Computed values

Task: estimate the r2SCAN result for PtLaGe2 (Cmcm, no. 63) ([010] axis strained uniaxially by +2.4%).
Answer: cell volume per atom 21.3 Å3/atom

Q: What does HSE06 give for HfCa6S8 (Fm-3m, no. 225) ([111] axis strained uniaxially by -1.5%)?
A: The cell volume per atom is 23.9 Å3/atom.

Task: estimate the rev-vdW-DF2 result for SiCP2 (Pmn21, no. 31).
Answer: cell volume per atom 14.7 Å3/atom

Q: What does PET-OMat-S (machine-learned potential) give for Au2CdGeS4 (Pmn21) (-0.8% biaxial strain in the (100) plane)?
A: The cell volume per atom is 24.8 Å3/atom.

Task: estimate the PET-MAD-S 1.6 (machine-learned potential) result for SbNO (I212121, no. 24) ([001] axis strained uniaxially by -1.5%).
Answer: cell volume per atom 20.4 Å3/atom

Q: What does HSE06 give for Ru5Au (P4/mmm)?
A: The cell volume per atom is 13.9 Å3/atom.

Task: estimate the LDA result for Bi2CuKO2S2 (P-4m2, no. 115).
Answer: cell volume per atom 17.9 Å3/atom

Q: What does HSE06 give for TiMnCl6 (R-3, no. 148)?
A: The cell volume per atom is 23.2 Å3/atom.

As measured, HfGe2 (Cmcm) has a volume of 18.03 Å³/atom (diffraction).
Task: estimate the PBEsol result for HfGe2 (hafnium digermanide) (Cmcm, no. 63).
Answer: cell volume per atom 17.5 Å3/atom

Task: estimate the rev-vdW-DF2 result for α-elemental nitrogen (Pa-3, no. 205) (at a pressure of 2 GPa) (remark: doubtful: the pseudopotential, basis or grid may have caused an error).
Answer: cell volume per atom 16.4 Å3/atom

Task: estimate the TM result for GdCsO2 (P63/mmc, no. 194).
Answer: cell volume per atom 18.9 Å3/atom

Task: estimate the r2SCAN result for VNb2TaO10 (Cm, no. 8) (at a pressure of 8 GPa).
Answer: cell volume per atom 12.0 Å3/atom

Task: estimate the PET-OMat-S+D3(BJ) (machine-learned potential) result for BiCa4Te2Br (P2, no. 3).
Answer: cell volume per atom 31.1 Å3/atom

Task: estimate the GAM result for RuCr2 (Fd-3m, no. 227) (at a pressure of 3 GPa).
Answer: cell volume per atom 12.1 Å3/atom

Q: What does PBEsol give for Ni2Pt2Mn3Fe3 (Pm, no. 6)?
A: The cell volume per atom is 12.1 Å3/atom.

Q: What does SCAN give for Cu2Tl2STe (Amm2, no. 38)?
A: The cell volume per atom is 27.1 Å3/atom.